Simulation summary

MoSTe [P-3m1], -3% biaxial strain in the (0001) plane | PBE+D3(BJ) | strain energy: 26.66 meV per atom | average in-plane stress (σxx + σyy)/2 (tensile > 0): -7.165 GPa
PtCu3 [Pm-3m] | MACE-MPA-0 (machine-learned potential) (remark: without LO-TO splitting) | top zone-centre optical mode: 214 cm-1
Ca2AuN [Fm-3m], pressure: 5 GPa | HSE06@PBE | computed energy gap: 0.93 eV
SiGe [P3m1] | HSE06@PBE | computed energy gap: 0.79 eV; vs experimental value: Si0.5Ge0.5 (alloy, amorphous): optical gap 1.45 eV (film, hydrogenated a-Si,Ge:H, about 50 at.% Ge, glow discharge, Tauc plot)
CoCu3Sn4 [P3m1], on the lattice of CoCu3In4 | DFT-PBE | net spin moment: 0.14 Bohr magnetons per atom
Co5Pd3 [Pm] | MEAM (force field) | compression modulus: 237 GPa
SnGeSi2O8 [Pmmm], +2.25% shear strain between [100] and [001] | PBE0@PBE | computed energy gap: 4.40 eV
cubic CsPbBr3, +0.75% [001]/[110] shear strain | LAK | reciprocal of the direction-averaged inverse hole effective mass: 0.220 mₑ | strain energy: 0.032 meV per atom | shear stress component: 0.030 GPa; vs experimental value: unstrained CsPbBr3 (Pnma): hole mass 0.24 m_e (single crystal, angle-resolved photoelectron spectroscopy)
monoclinic ZrO2, under biaxial strain of +1.5% in the (001) plane | rigid-ion Morse (force field) | strain energy: 8.704 meV per atom | average in-plane stress (σxx + σyy)/2 (tensile > 0): 7.824 GPa
TiNbO4 [P21/c] | DFT-PBE | E_f: -2.62 eV per atom
In3PAsSb [Cm] | DFT-PBEsol | compression modulus: 54 GPa
AuGa [P3m1] | DFT-PBE | electronic density of states near the Fermi level (within about 0.4 eV): 0.320 states/eV per atom
NaBiTi2O6 [P4mm], under biaxial strain of +1% in the (001) plane | DFT (LDA) (remark: without LO-TO splitting) | top zone-centre optical mode: 797 cm-1
In3GaP3As [Pmm2], -1.2% biaxial strain in the (001) plane | HSE06@PBE | computed direct gap Eg,dir: 1.177 eV
ilmenite-type MnSnO3 [R-3], under uniaxial strain of +1.5% in the [1-100] direction | PBE+U | net spin moment: 0.00 Bohr magnetons per atom
Y2GaAlN4 [Pmm2] | DFT (LDA) | reciprocal of the direction-averaged inverse hole effective mass: 0.509 mₑ
α-Sn [Fd-3m], -1.6% uniaxial strain along [001] | DFT-PBE | atomic volume: 36.5 Å3/atom; vs experimental value: unstrained Sn (Fd-3m): volume 34.19 Å³/atom (diffraction)
V4Ni4SnSi3 [P-43m] | DFT (r2SCAN) (remark: doubtful) | electronic density of states near the Fermi level (within about 0.4 eV): 0.773 states/eV per atom | spin polarization near EF: 88.12 % | largest single-site spin moment (m_max): 1.556 μ_B
Mg2CdZn2O5 [R3m], R3m ordered phase, 30% dissimilar pairs | SevenNet-l3i5 (machine-learned potential) | atomic volume: 13.2 Å3/atom
ZrMn2 Laves phase | DFT-PBEsol | net spin moment: 0.34 Bohr magnetons per atom
Li2SnF6 [P-31m] | GW (G0W0@PBE) | computed energy gap: 9.18 eV
PdPb2 [I4/mcm], under biaxial strain of +1% in the (001) plane | PET-OMat-S (machine-learned potential) | strain energy: 1.170 meV per atom | average in-plane stress (σxx + σyy)/2 (tensile > 0): 0.691 GPa
YGaAl4N6 [Cm], on the lattice of ScGaAl4N6 | DFT-PBEsol | effective mass of electrons: 0.29 mₑ
PtTe2, sheet | HSEsol | computed direct gap Eg,dir: 1.411 eV
L12 Ni3Al | RPBE | atomic volume: 11.6 Å3/atom
CuIn2Se3Br [P1] | DFT-PBE | reciprocal of the direction-averaged inverse hole effective mass: 0.590 mₑ
Cs3Cl2Br [P-3m1] | PET-OMat-S (machine-learned potential) | atomic volume: 39.1 Å3/atom
Ge2Ga2O5 [P-3m1] | DFT-PBE (remark: doubtful: it includes the strain energy of another functional's geometry) | E_f: -1.16 eV per atom
Nb3AsP2 [C2], under biaxial strain of -1.6% in the (001) plane | DFT (r2SCAN) | unit-cell parameter a: 4.702 Å | unit-cell edge length b: 11.36 Å | unit-cell edge length c: 7.568 Å | theoretical density: 7.166 g/cm3 | avg. NN distance rNN: 2.514 Å | min. P–1NN distance: 2.494 Å
Cd7HgS8 [Cm], +1% biaxial strain in the (010) plane | Stillinger-Weber (force field) | strain energy: 1.974 meV per atom | average in-plane stress (σxx + σyy)/2 (tensile > 0): 1.270 GPa
HfTi4N5 [I4/m] | PET-OMat-S (machine-learned potential) | atomic volume: 10.1 Å3/atom
Ca6ZrO8 [Fm-3m] | DFT-PBEsol (remark: without LO-TO splitting) | top zone-centre optical mode: 597 cm-1